AlGaSc₂N₄ (Cm) | SevenNet-l3i5 (machine-learned potential) | E_f -1.24 eV per atom
VWS₂Se₂ (P3m1) | DFT-PBEsol (remark: doubtful: it includes the strain energy of another functional's geometry) | E_f -0.80 eV per atom
GeSiO4 (C2221) | PBE+D3(BJ) | E_f -2.11 eV per atom
Al₂Ti₂CN (Imm2) | DFT-PBEsol | E_f -0.59 eV per atom
BaSr3Zr2O8 (Amm2) | SevenNet-0 (machine-learned potential) | E_f -3.08 eV per atom
GeSnSi₄N₈ (Pm) | DFT-PBEsol | E_f -0.73 eV per atom
MoW₃Se₄S₄ (Pm) | PET-OMat-S+D3(BJ) (machine-learned potential) | E_f -0.78 eV per atom
Zr₂GeSiO₈ (I4̄) | DFT-PBE | E_f -2.77 eV per atom
ReWB (Fmmm) | SevenNet-0 (machine-learned potential) | E_f -0.31 eV per atom
AlIn₂Cu₃O₆ (C2/m) | DFT-PBE | E_f -1.38 eV per atom
Cs3HF2 (Immm) | SCAN (remark: doubtful: it includes the strain energy of another functional's geometry) | E_f -2.01 eV per atom
IrRu (R3̄m) | DFT-PBE | E_f 0.01 eV per atom
gamma AlTi | DFT-PBE | E_f -0.41 eV per atom [experiment: formation enthalpy -72.7 kJ/mol]
TiHfSr₂O₆ (Fm3̄m) | SevenNet-0 (machine-learned potential) | E_f -3.29 eV per atom
MoWTa (P3m1) | DFT-PBEsol (remark: doubtful: it includes the strain energy of another functional's geometry) | E_f -0.08 eV per atom
Si₆GeC₅ (Pm) | DFT-r2SCAN (remark: doubtful: it includes the strain energy of another functional's geometry) | E_f 0.31 eV per atom
NiLaBN (P4/nmm) | PET-OMat-S (machine-learned potential) | E_f -0.98 eV per atom
Co₃Rh₃Ru₂ (P3m1) | DFT-r2SCAN (remark: doubtful: it includes the strain energy of another functional's geometry) | E_f 0.07 eV per atom
In3GaS6 (R3) | rVV10 (remark: doubtful: it includes the strain energy of another functional's geometry) | E_f -0.65 eV per atom
InAl₃P₂Sb₂ (Fmm2) | PET-MAD-S 1.6 (machine-learned potential) | E_f -0.37 eV per atom
TiZrSr₂O₆ (Fm3̄m) | DFT-PBE | E_f -3.22 eV per atom
B₂Te₅ (I4/m) | PBE+D3(BJ) (remark: doubtful: it includes the strain energy of another functional's geometry) | E_f 0.23 eV per atom
zinc blende ZnTe | PBE+D3(BJ) (remark: doubtful: it includes the strain energy of another functional's geometry) | E_f -0.38 eV per atom [experiment: formation enthalpy -119.2 kJ/mol (zincblende, 298 K)]
GaInAl₂O₆ (R3) | DFT-PBEsol | E_f -2.40 eV per atom